{"formula": "orthorhombic GdScO₃", "xc": "DFT-PBEsol", "formation energy from the elements [eV per atom]": -3.60}
{"formula": "CeVO4", "sg": "I41/amd", "xc": "revPBE+D3", "formation energy from the elements [eV per atom]": -2.84}
{"formula": "D8m Cr₅Si₃", "xc": "revPBE+D3", "formation energy from the elements [eV per atom]": -0.45, "experimental value": "formation enthalpy = -211.3 kJ/mol, or -0.2737 eV/atom (tetragonal, 298 K)"}
{"formula": "Heusler Ru₂MnGe", "xc": "OFR2", "formation energy from the elements [eV per atom]": -0.28}
{"formula": "KPb2Cl5", "sg": "P21/c", "xc": "DFT-HSE06", "remark": "it relaxed far from the starting structure", "formation energy from the elements [eV per atom]": -1.46}
{"formula": "intermetallic GdIn₃", "sg": "Pm3̄m, no. 221", "xc": "r2SCANh", "formation energy from the elements [eV per atom]": -0.54}
{"formula": "monoclinic TaNi₃", "xc": "r2SCANh", "formation energy from the elements [eV per atom]": -0.33}
{"formula": "tin arsenide (Sn₄As₃)", "sg": "R3̄m, no. 166", "xc": "r2SCAN, corrected for spin-orbit coupling", "formation energy from the elements [eV per atom]": -0.05}
{"formula": "iron bromide (FeBr₂)", "sg": "P3̄m1, no. 164", "xc": "revPBE", "remark": "it relaxed far from the starting structure", "formation energy from the elements [eV per atom]": -0.44, "experimental value": "formation enthalpy = -251 kJ/mol (298 K)"}
{"formula": "GdAlO3 perovskite", "sg": "Pnma", "xc": "optB86b-vdW", "formation energy from the elements [eV per atom]": -3.51, "experimental value": "formation enthalpy = -1785 kJ/mol (perovskite, 298 K)"}
{"formula": "γ-CuBr", "sg": "F-43m", "xc": "optB86b-vdW", "formation energy from the elements [eV per atom]": -0.22, "experimental value": "formation enthalpy = -104.6 kJ/mol (298 K)"}
{"formula": "BeAl6O10", "sg": "P21/c", "xc": "revPBE", "formation energy from the elements [eV per atom]": -2.79, "experimental value": "BeAl6O10 (phase not stated): formation enthalpy = -1344.9 kcal/mol (298 K)"}
{"formula": "molybdenum fluoride (MoF₅)", "sg": "C2/m, no. 12", "xc": "revPBE", "remark": "it relaxed far from the starting structure", "formation energy from the elements [eV per atom]": -2.43, "experimental value": "formation enthalpy = -1385 kJ/mol"}
{"formula": "silver tungsten oxide (Ag₂WO₄)", "sg": "Pnn2, no. 34", "xc": "rev-vdW-DF2", "formation energy from the elements [eV per atom]": -1.34, "experimental value": "Ag2WO4 (phase not stated): formation enthalpy = -965.71 kJ/mol, or -1.4298 eV/atom"}
{"formula": "SbTeI", "sg": "C2/m, no. 12", "xc": "r2SCAN+D4", "formation energy from the elements [eV per atom]": -0.26, "experimental value": "formation enthalpy = -55.9 kJ/mol (at 298 K, by electromotive force measurements)"}
{"formula": "V₂CAs", "sg": "P6₃/mmc, no. 194", "xc": "HSEsol", "formation energy from the elements [eV per atom]": -0.70}